Computed values

AgCdBeBS4 [I-4]; HSE; calculated bandgap energy 3.21 eV
Au4 Hf3 Sn4(213) surface [I-42m, tetragonal]; r²SCAN (remark: may be polar); surface energy per unit area 1.44 J/m2
β-LiPb [Pm-3m]; r²SCAN; average volume per atom 22.2 Å^3/atom; vs experiment: volume 21.84 Å³/atom (diffraction)
C1 Nb1 [P-6m2, hexagonal], non-spin-polarized; r²SCAN; D<sub>calc</sub> 7.51 g cm⁻³; cohesive energy per atom 7.22 eV/atom; DOS at the Fermi level 0.793 per eV per atom; vs experiment: C1 Nb1 (NaCl type, Fm-3m): cohesive energy 8.25 eV per atom; C1 Nb1 (face-centred cubic, Fm-3m): density 7.85 g/cm³
Co15 Fe8 Ti8(110) surface [F-43m, cubic]; r²SCAN; surface energy per unit area 2.41 J/m2
RbScAl4CSe6 [F-43m], (111) surface; r2SCAN+rVV10; surface energy per unit area 0.98 J/m2
Ag1 Hf1 Rb1 S2 Se1 [P2<sub>1</sub>/m, monoclinic]; DD-RSH-CAM with spin-orbit coupling; calculated DD-RSH-CAM minimum direct gap minus fundamental gap 0.04 eV
Bi1 Na1 O3 [R-3c, rhombohedral]; r²SCAN; net spin moment 0.00 μ_B/atom
Ca3 Cu3 Hf8 Sr1 Te6 Y2 [I4/mmm, tetragonal]; r²SCAN; surface energy γ of the lowest-energy face in its most stable termination 0.34 J/m2; work function Φ for the most stable facet and termination 2.96 eV
Ge3 Ru4(100) surface [I-43d, cubic]; r²SCAN; surface energy per unit area 0.90 J/m2
Be1 Co2 Mo2 Si1 [Cmcm, orthorhombic]; r²SCAN; maximum local magnetic moment 0.97 Bohr magnetons; magnetisation μ<sub>0M</sub> 0.33 T; magnitude of the spin polarization at the Fermi level 29 %; energy of the lowest non-ferromagnetic order relative to the ferromagnetic state 16 meV per magnetic atom
Ca2 Fe1 Nb3 Nd2 O14 [P2/c, monoclinic]; r2SCAN+U; bulk modulus B<sub>0</sub> 168 GPa
Cu2 Ge1 Se2 Te1 [Cc, monoclinic]; r2SCAN+rVV10; formation enthalpy -0.22 eV/atom
ordered Ge<sub>0.2</sub>Si<sub>0.8</sub> [R3m, rhombohedral]; HSE06+D3; calculated minimum direct band gap 2.06 eV; calculated band gap in the presence of spin-orbit coupling 0.97 eV; D<sub>calc</sub> 3.07 g cm⁻³; formation energy ΔE<sub>cp</sub> relative to the most competing phases 10 meV atom⁻¹; vs experiment: Ge0.2Si0.8 (alloy, amorphous): optical gap 1.62 eV (film, hydrogenated (a-Si1-xGex:H), glow discharge)
Ir4 La1 Sr1 [R-3m, rhombohedral]; r²SCAN; shear modulus 46 GPa; modulus of elasticity 126 GPa
B2 Ni1 O5 Zn1 [P-1, triclinic]; GGA-PBEsol; shear modulus 47 GPa; modulus of elasticity 127 GPa